First-principles data

HSE03 predicts that HfSn3S3Se5 (P3m1, trigonal) has a calculated smallest direct gap of 1.400 eV. GW (G0W0@PBE) gives LiCuS (F-43m, cubic) (pressure: 12 GPa) a calculated smallest direct gap of 1.984 eV. HSE predicts that ordered In0.75Ga0.25P (Pmm2, orthorhombic) (at the lattice parameters of In3GaAs4) has a calculated smallest direct gap of 0.977 eV. When In0.75Ga0.25P (P63mc) is measured, the band gap is 1.6 eV (nanostructure, 10 K, photoluminescence assigned to band-to-band emission). PBE0@PBE gives ordered AuCl0.5Br0.5 (I4_1md, tetragonal) a calculated smallest direct gap of 3.673 eV. HSE06@PBE gives cubic perovskite CaHfO3 a calculated smallest direct gap of 5.687 eV. AM05 gives niningerite (MgS) a calculated smallest direct gap of 3.731 eV. HSE gives a two-dimensional crystal of GeSe (ε_biax = +1.5% in plane) a calculated smallest direct gap of 1.669 eV. HSE predicts that ZrCl4 (P2/c, monoclinic) (pressure: 6 GPa) has a calculated smallest direct gap of 4.257 eV. HSEsol predicts that InGa2As3 (Imm2, orthorhombic) (biaxially strained by +1% in the (010) plane, cell otherwise fixed) has a calculated smallest direct gap of 0.680 eV. LAK predicts that Ca4Bi2O (I4/mmm, tetragonal) (uniaxially strained by +3% along [001]) has a calculated smallest direct gap of 1.306 eV. GGA-PBEsol predicts that ordered Si0.375Ge0.625 (Pmm2, orthorhombic) (-1.5% (100) biaxial strain) has a calculated smallest direct gap of 0.334 eV. GGA-PBEsol predicts that rutile-type ZrO2 has a calculated smallest direct gap of 3.587 eV. Experimentally, ZrO2 (monoclinic, P21/c) has a smallest direct gap of 5.3 eV (electron energy loss spectroscopy). AM05 predicts that KLaTi2O6 (P4/mmm, tetragonal) (at the lattice parameters of KLaHf2O6) has a calculated smallest direct gap of 1.758 eV. HSE06@PBE predicts that a two-dimensional crystal of WSSe has a calculated smallest direct gap of 2.121 eV. DFT-LDA predicts that GeY2Sb2Te7 (P3m1, trigonal) (+3% (0001) biaxial strain) has a calculated smallest direct gap of 0.409 eV. HSE06@PBE predicts that SnGeSi2O8 (Cmm2, orthorhombic) has a calculated smallest direct gap of 4.377 eV. DFT-LDA gives a two-dimensional crystal of BiSbTe3 (ε_biax = +4.5% in plane) a calculated smallest direct gap of 0.902 eV. HSE06@PBE gives Sr2HgB2O6 (R-3m, rhombohedral) a calculated smallest direct gap of 3.179 eV. GGA-PBEsol predicts that SnGe5N8 (Pm) (+5.4% shear strain between [001] and [010]) has a calculated smallest direct gap of 1.552 eV. HSE06@PBE gives CdZnGe2O6 (R3) a calculated smallest direct gap of 3.728 eV. GGA-PBEsol predicts that ordered Cd0.75Mg0.25S (Cmmm, orthorhombic) (remark: doubtful: the gap is so narrow that the bands may be crossed or inverted) has a calculated smallest direct gap of 0.122 eV. PBE0@PBE predicts that chalcopyrite BeSnAs2 (uniaxially strained by -0.5% along [110]) has a calculated smallest direct gap of 1.996 eV. HSE predicts that ordered Cd0.5Hg0.5Te (P-4m2, tetragonal) has a calculated smallest direct gap of 0.577 eV. PBE0@PBE gives ordered Ge1.5Si1.5N4 (Pm, monoclinic) (uniaxial strain ∥ [001]: -3%, transverse dimensions constant) a calculated smallest direct gap of 5.943 eV. DFT-LDA gives Cd2Zn2S3Se (Pm, monoclinic) a calculated smallest direct gap of 0.849 eV. r2SCAN0 predicts that ordered Hf0.5Ti0.5O2 (Cmmm, orthorhombic) has a calculated smallest direct gap of 4.761 eV. HSE predicts that PbSi4C5 (R3m, rhombohedral) (biaxially strained by -3.6% in the (0001) plane, cell otherwise fixed) has a calculated smallest direct gap of 1.251 eV. GGA-PBEsol predicts that Zr3SiO8 (P-43m, cubic) (at the lattice parameters of Zr3TiO8) has a calculated smallest direct gap of 3.841 eV. optB88-vdW gives ScZn2S3F (P-6m2, hexagonal) a calculated smallest direct gap of 1.685 eV. DFT-LDA gives PbSiI6 (C2, monoclinic) a calculated smallest direct gap of 0.731 eV. PBE0@PBE gives LiBiO3 (R-3) a calculated smallest direct gap of 3.437 eV. As measured, LiBiO3 (Pccn) has an optical gap of 1.8 eV (diffuse reflectance). PW91 predicts that zinc-blende CdS (F-43m) (at 3 GPa) has a calculated smallest direct gap of 1.126 eV. In the lab, CdS (sphalerite, F-43m) at ambient pressure shows a band gap of 2.42 eV (298 K).